Q: What does HSEsol give for Sr2Co2O5 in Ima2?
A: The theoretical minimum direct band gap is 2.60 eV.

Experimentally, SrF2 (Fm-3m) has a volume of 15.54 Å³/atom (diffraction).
Q: What does PBE+D3 give for strontiofluorite (SrF2)?
A: The atomic volume is 16.4 Å³/atom.

In experiments on SrS (Fm-3m), the static permittivity is 9.4.
Task: estimate the B3LYP result for B1 SrS.
Answer: static dielectric constant κ 11.2

As measured, CuSe (P63/mmc) has a volume of 19.31 Å³/atom (diffraction).
Q: What does r2SCAN+D3 give for klockmannite CuSe?
A: The atomic volume is 19.5 Å³/atom.

Task: estimate the HSEsol result for CeRhIn5 in P4/mmm, No. 123.
Answer: atomic volume 22.9 Å³/atom

Q: What does rev-vdW-DF2 give for BaV6O11 in P6_3/mmc, No. 194?
A: The spin contribution to the V magnetic moment is 1.15 μ_B.

Task: estimate the LAK result for Nb2C in Pnma, No. 62.
Answer: a-axis lattice constant 11.061 Å, cell parameter along the b axis 3.121 Å and lattice constant c 5.024 Å

In the lab, TiFe (Pm-3m) shows a formation enthalpy of -45 kJ/mol (298 K, solution calorimetry in liquid Al).
Task: estimate the MS2 result for CsCl-type TiFe.
Answer: ΔEf -0.49 eV/atom

Experiment gives SrPbO3 (Pnma) a volume of 14.54 Å³/atom (diffraction).
Task: estimate the PBE result for orthorhombic perovskite SrPbO3.
Answer: atomic volume 15.4 Å³/atom

Task: estimate the HSE06+D3 result for pyrite-type ZnS2.
Answer: theoretical minimum direct band gap 2.77 eV

As measured, CuFeS2 (I-42d) has a formation enthalpy of -190.4 kJ/mol (tetragonal, 298 K).
Q: What does PBE give for CuFeS2 in I-42d, No. 122?
A: The ΔEf is -0.38 eV/atom.

In experiments on Sc5Sn3 (P63/mcm), a = 8.35, c = 6.055 Å (diffraction).
Task: estimate the PBEsol result for Sc5Sn3 in P63/mcm.
Answer: a-axis lattice constant 8.347 Å and lattice constant c 6.007 Å

Experiment gives ScAl (Pm-3m) a = 3.45 Å (CsCl type, 298 K).
Task: estimate the MS2 result for CsCl-type ScAl.
Answer: a-axis lattice constant 3.352 Å

When CrO2 (P42/mnm) is measured, the volume is 9.50 Å³/atom (diffraction).
Q: What does vdW-DF2 give for rutile CrO2 in P4_2/mnm, No. 136?
A: The atomic volume is 10.1 Å³/atom.

Task: estimate the PBE0 result for rock salt SrTe.
Answer: C33 80.1 GPa, C44 16.0 GPa and C66 16.0 GPa

When Mn3O4 (I41/amd) is measured, the bulk modulus is 137 GPa (hausmannite, powder, isothermal, K' assumed 4, diamond anvil cell XRD).
Q: What does vdW-DF3-opt2 give for hausmannite (Mn3O4)?
A: The bulk modulus K is 132 GPa.

Q: What does r2SCANh give for NaVSi2O6 pyroxene?
A: The C33 is 297 GPa, the C44 is 71.5 GPa and the C66 is 102 GPa.

Measurements on CuInTe2 (I-42d) find a Young's modulus of 64 GPa (chalcopyrite, ultrasound) and a Poisson's ratio of 0.313.
Q: What does B3LYP give for CuInTe2 in I-42d?
A: The orientation-averaged shear modulus G is 20.9 GPa, the orientation-averaged Young's modulus is 53.1 GPa, the Poisson's ratio (polycrystalline average) is 0.273, the C11 is 56.5 GPa, the C12 is 30.1 GPa and the C13 is 30.2 GPa.

As measured, KBr (Fm-3m) has a band gap of 7.5 eV (NaCl structure, approximate value).
Task: estimate the PBE0 result for rock-salt KBr in Fm-3m.
Answer: theoretical electronic band gap 6.24 eV

Task: estimate the vdW-DF3-opt2 result for CeRhAs in Pnma.
Answer: spin contribution to the Ce magnetic moment 0.00 μ_B

Experimentally, SnSe (Pnma) has a bulk modulus of 31 GPa (isothermal).
Q: What does r2SCAN+D3, Reuss's bound, as under hydrostatic pressure give for α-SnSe in Pnma?
A: The bulk modulus K is 25 GPa.

Task: estimate the r2SCAN+D3 result for BaV2O5(SeO3) in Pnma, No. 62.
Answer: ΔEf -2.33 eV/atom

Task: estimate the PBE0 result for TaCl3 in C2/m.
Answer: magnetic moment 0.00 Bohr magnetons per atom

Experiment gives NbAu2 (P6/mmm) a = 4.63, c = 2.73 Å (diffraction).
Q: What does vdW-DF3-opt2 give for NbAu2 in P6/mmm, No. 191?
A: The a-axis lattice constant is 4.655 Å and the lattice constant c is 2.746 Å.

Q: What does PBE+D3 give for chalcopyrite ZnGeP2 in I-42d, No. 122 (remark: the highest polar mode's)?
A: The TO phonon frequency at Γ is 392 cm⁻¹.

In the lab, CrB (Cmcm) shows a = 2.96, b = 7.81, c = 2.94 Å (diffraction, on the paper's own axes).
Task: estimate the r2SCAN result for CrB in Cmcm.
Answer: a-axis lattice constant 2.907 Å, cell parameter along the b axis 7.816 Å and lattice constant c 2.913 Å

When CrCl2 (Pnnm) is measured, a = 6.624, b = 5.974, c = 3.488 Å (X-ray powder diffraction, on the paper's own axes).
Task: estimate the PBE result for CrCl2 in Pnnm, No. 58.
Answer: a-axis lattice constant 6.392 Å, cell parameter along the b axis 7.091 Å and lattice constant c 3.402 Å

Task: estimate the PBE result for monoclinic WO2.
Answer: theoretical electronic band gap 0.00 eV

In the lab, Co2MnSn (Fm-3m) shows a volume of 13.57 Å³/atom (diffraction).
Task: estimate the LAK result for Co2MnSn in Fm-3m.
Answer: atomic volume 14.2 Å³/atom

In experiments on LaN (Fm-3m), the volume is 18.30 Å³/atom (diffraction).
Q: What does r2SCAN+D4 give for rock-salt LaN in Fm-3m?
A: The atomic volume is 18.5 Å³/atom.

Experimentally, GeTe (Fm-3m) has a volume of 27.16 Å³/atom (diffraction).
Q: What does r2SCAN+D4 give for rhombohedral GeTe?
A: The atomic volume is 28.0 Å³/atom.

In the lab, CaAlSiN3 (alloy, Cmc21) shows a band gap of 5.0 eV.
Task: estimate the an optimally tuned hybrid result for CaAlSiN3 in Cc, No. 9 (single point on the r2SCAN geometry).
Answer: theoretical minimum direct band gap 5.43 eV